Simulation summary

* Y2NiZnSi2 (Pmm2), at 2.5 GPa: HSEsol computed E_g 0.00 eV
* CsB₃S₅ (P1): r2SCAN+SOC computed E_g 2.76 eV
* Cu₄SeO (P4̄3m): vdW-DF3-opt1 computed E_g 1.17 eV
* La₂InN (P6₃/mmc): r²SCAN computed E_g 0.00 eV
* LiIBr₂ (P6₃/mmc): PBEsol computed E_g 0.62 eV
* Mg6NPAs2 (Fm-3m): HSE06 computed E_g 1.51 eV
* PtPdNi₂Si₂ (P3m1): PBEsol computed E_g 0.00 eV
* Ta₂Si₃C₄Ge (I4̄m2), -4.5% biaxial strain in the (110) plane: r²SCAN computed E_g 0.00 eV
* CaIn₂Sn₂ (P3̄m1), on the lattice of CaIn2Ge2: optB88-vdW computed E_g 0.00 eV
* ordered AgCl₀.₇₅Br₀.₂₅ (I4̄2m): HSE06 computed E_g 2.63 eV
* YGaAl₂N₄ (Pmm2), +2.4% uniaxial strain along [010]: DD-r2SCANH computed E_g 3.68 eV
* RbAlBr₆ (P1): DD-r2SCANH computed E_g 5.13 eV
* LaFeSi₃ (I4mm): r²SCAN computed E_g 0.00 eV
* Y₃Sc₂InN₆ (C2/m), +3.6% uniaxial strain along [010], other dimensions held: TPSSh computed E_g 1.36 eV
* BaCaPtGa (R3m): WC computed E_g 0.00 eV
* FeSb2 (I4/mcm): HSEsol computed E_g 0.00 eV; vs measured: FeSb2 (marcasite, Pnnm): band gap 0.03 eV (single crystal, electrical resistivity)